Compound; Space group; Case; Theory; Remark; Result; experiment
alpha-quartz SiO2; P3221; -1% biaxial strain in the (0001) plane; SCAN+rVV10; -; "E_strained − E_unstrained 1.062 meV per atom; mean biaxial stress (tension positive) -1.013 GPa"; -
Ca2NiP; Amm2, no. 38; -; LAK; -; "electronic DOS in a window of about ±0.2 eV centered on the Fermi energy 0.601 states/eV per atom; ⟨vF⟩ 2.726 10⁵ m/s"; -
La3As2Se; Immm; -; PBEsol; without LO-TO splitting; maximum zone-center phonon frequency (no LO-TO splitting) 172 cm⁻¹; -
BeOsSn; I4mm, no. 107; -; r2SCAN; -; lowest zone-centre optic mode frequency (negative when imaginary) 118.7 cm⁻¹; -
Ta2Se; P4/nmm, no. 129; +1% isotropic strain within the (001) plane; HISS; -; theoretical band gap Eg 0.0 eV; unstrained Ta2Se (P4/nmm): band gap 0 eV (a metal, no gap)
YGaCO; R-3m, no. 166; -3% [1-100] uniaxial strain; DD-r2SCANH; -; theoretical band gap Eg 1.6 eV; -
AlInSe4; C2/m; -; r2SCAN+D3(BJ); -; "harmonic average of the effective mass of holes over crystal directions 0.600 m0; largest normal-mode wavenumber at the simulation cell's Brillouin-zone center 337.9 cm⁻¹"; -
KRhSe2; R-3m, no. 166; -; r2SCAN; -; harmonic average of the effective mass of holes over crystal directions 1.272 m0; -
In3P2As; C2/m, no. 12; -; PET-OMAD-S (machine-learned potential); -; Debye temperature derived from elastic moduli 247.1 K; -
Ba2Lu2O5; P4/mmm; +1.5% biaxial strain in the (001) plane; r2SCAN+D4; -; theoretical minimum direct band gap 2.462 eV; -
LaTeCl; P4/nmm, no. 129; -; r2SCAN; without LO-TO splitting; maximum zone-center phonon frequency (no LO-TO splitting) 236 cm⁻¹; -
MgSeO4; I-4; -; PBEsol; -; volume per atom 18 Å³ per atom; -
TiAlO3; R-3, no. 148; +1% isotropic strain within the (0001) plane; PBEsol+SOC; -; net spin moment 0.2 μ_B/atom; -
NaScIn2Cl6; R3, no. 146; -; rev-vdW-DF2; doubtful; conduction-band effective mass 2.94 m0; -
Rh2Ru; Immm; -; r2SCAN; -; "electronic DOS in a window of about ±0.2 eV centered on the Fermi energy 0.920 states/eV per atom; ⟨vF⟩ 4.990 10⁵ m/s; isotropic shear modulus μ (Hill approximation) 190.1 GPa; polycrystalline Young's modulus (Hill) 471.6 GPa; Poisson's ratio (Hill) 0.240; polycrystalline longitudinal sound velocity 6.693 km s⁻¹"; -
Sr3AsBi; Pmmn; -; HSE06; -; volume per atom 36 Å³ per atom; -